Calculated properties

* CaICl [Pmn21]: r²SCAN+rVV10 formation energy -2.29 eV/atom
* Co2NiO6Te [R3, no. 146]: r²SCAN+U formation energy -1.28 eV/atom
* gallium sesquiselenide [R3m, no. 160]: r2SCAN formation energy -0.61 eV/atom [experiment: Ga2Se3 (phase not stated): formation enthalpy = -406 kJ/mol]
* GaO3Sc [R3c, no. 161]: r2SCAN formation energy -2.92 eV/atom
* AuBr2I2Rb [P21/c, no. 14]: r²SCAN+rVV10 formation energy -0.76 eV/atom
* Bi3I9La2Te3 [Cm, no. 8]: HSE06+D3 formation energy -0.98 eV/atom
* Ti2B2H3 [R-3m]: r2SCAN formation energy -0.57 eV/atom
* MgNi2O4 [P2/m, no. 10]: r2SCAN formation energy -1.63 eV/atom
* Cu2KS2 [Pnnm, no. 58]: r2SCAN formation energy -0.64 eV/atom
* AlCuLi2Sb2 [P-4m2, no. 115]: HSE06 formation energy -0.42 eV/atom
* K2MgNaP [P4/nmm, no. 129]: r²SCAN+rVV10 formation energy -0.44 eV/atom
* 2H-carborundum [P63mc, no. 186]: r2SCAN formation energy -0.29 eV/atom [experiment: SiC (F-43m): formation enthalpy = -73.1 kJ/mol (give or take 0.033, at 298 K)]
* HMo2N [I41/amd, no. 141]: PBEsol formation energy -0.33 eV/atom
* InNb4Ti [Cmmm, no. 65]: PBEsol formation energy -0.04 eV/atom
* GdH8W [I4mm, no. 107]: r2SCAN formation energy -0.18 eV/atom
* AgCaCd [Pnma, no. 62]: PBEsol formation energy -0.34 eV/atom
* MgPtH [P4/mmm]: PBEsol formation energy -0.54 eV/atom
* Co2NbSi2 [I4/mmm, no. 139]: r2SCAN formation energy -0.48 eV/atom
* monoclinic aluminum orthoniobate: r2SCAN formation energy -3.10 eV/atom
* CoFeMn2Ni [Cmmm, no. 65]: r2SCAN formation energy -0.16 eV/atom
* NaPd3Te2 [P6/mmm, no. 191]: r²SCAN+rVV10 formation energy -0.30 eV/atom
* Cu2Li2LuSi2 [R-3m, no. 166]: r2SCAN formation energy -0.44 eV/atom
* BaIn2IrPb2 [Pmma, no. 51]: r2SCAN formation energy -0.42 eV/atom
* Zr3N4 [R-3m]: r²SCAN+rVV10 formation energy -1.83 eV/atom